DFT results

Zr4HfO10 in R-3m (-1% biaxial strain in the (0001) plane) was studied in HSEsol, where its calculated bandgap equals 5.03 eV.
In experiments on HgS (P3221), the band gap is 2.0 eV (hexagonal, 300 K). alpha-HgS was studied in HSE06@PBE, where its calculated bandgap equals 1.91 eV.
InGa3S4 in P3m1 (on the lattice of InGa3Se4) was studied in HSE06@PBE, where its calculated bandgap equals 1.35 eV.
tetragonal LaOF in P4/nmm (-2.4% strain applied along the [110] axis) was studied in DFT-PBEsol, where its calculated bandgap equals 4.54 eV.
the barium strontium tin oxide BaSr2Sn3O6 in C2 was studied in HSE03, where its calculated bandgap equals 0.54 eV.
Experiment gives CaTiO3 (orthorhombic perovskite, Pnma) a band gap of 3.46 eV. cubic CaTiO3 in Pm-3m was studied in GW (G0W0 from PBE), where its calculated bandgap equals 3.43 eV.
Within hybrid DFT (HSE06), Na6GeWO8 in P2 is found to have a calculated bandgap of 4.61 eV.
Within DFT (r2SCAN), TiWGe2Si2 in C2 is found to have a calculated bandgap of 0.00 eV.
Within DFT-PBEsol, Pt3PdGeSi3 in Pm (-1.2% uniaxial strain along [010]) is found to have a calculated bandgap of 0.00 eV.
Cd2SSe in P-4m2 was studied in PBE0@PBE, where its calculated bandgap equals 2.38 eV.
Ca2ZrSnO6 in P4/mmm was studied in DFT (r2SCAN), where its calculated bandgap equals 3.65 eV.
Within HSE06@PBE, InBN2 in P3m1 (pressurized to 4 GPa) is found to have a calculated bandgap of 1.89 eV.
Ge15Si in P3m1 ((0001)-plane biaxial strain: +2.4%) was studied in DFT (LDA), where its calculated bandgap equals 0.00 eV.
Measurements on unstrained SiC (3C, F-43m) find a band gap of 2.2 eV (298 K). Within DFT (LDA), 3C-SiC in F-43m (+3% biaxial strain in the (110) plane) is found to have a calculated bandgap of 1.09 eV.
As measured, Si0.5Ge0.5 (alloy, amorphous) has an optical gap of 1.45 eV (film, hydrogenated a-Si,Ge:H, about 50 at.% Ge, glow discharge, Tauc plot). SiGe in R-3m was studied in GW (G0W0 from PBE), where its calculated bandgap equals 0.92 eV.
In the lab, ZnO (P63mc) shows a band gap of 3.3 eV (adamantine, 300 K). the zinc oxide ZnO was studied in DFT (r2SCAN), where its calculated bandgap equals 1.16 eV.
A sheet of TaWS2Se2 (uniaxially strained in-plane by -1.6%, normal to a shortest lattice vector) was studied in DFT-PBE, where its calculated bandgap equals 0.00 eV.
Cd2SiO4 in I4/mmm was studied in HSE06@PBE, where its calculated bandgap equals 1.97 eV.
Experiment gives Cd0.25Zn0.75S (alloy, P63mc) a band gap of 3.2 eV (film, optical absorption). the cadmium zinc sulfide CdZn3S4 in Cm (pressurized to 12 GPa) was studied in HSE06@PBE, where its calculated bandgap equals 3.24 eV.
Experimentally, MgZnO2 (alloy, P63mc) has a band gap of 4.5 eV (film). Within GW (G0W0 from PBEsol), the magnesium zinc oxide MgZnO2 in Cmmm is found to have a calculated bandgap of 3.71 eV.
Experimentally, HfTiO4 (orthorhombic, Pbcn) has an optical gap of 3.42 eV (nanostructure, nanocrystalline sputtered film, allowed indirect transition, optical transmission). Within DFT-PBE, the hafnium titanium oxide HfTiO4 in P2_1/m (pressurized to 3 GPa) is found to have a calculated bandgap of 2.86 eV.
the rubidium gold selenide RbAu3Se2 in P-3m1 (biaxially strained by +3.6% in the (0001) plane, cell otherwise fixed) was studied in GLLB-SC, where its calculated bandgap equals 3.32 eV.
In the lab, unstrained ZnSe (wurtzite, P63mc) shows a band gap of 2.8 eV (300 K, direct). wurtzite ZnSe (+1% strain applied along the [0001] axis) was studied in GW (G0W0 from PBE), where its calculated bandgap equals 2.38 eV.
Zn2SSe in P-4m2 was studied in WC, where its calculated bandgap equals 1.34 eV.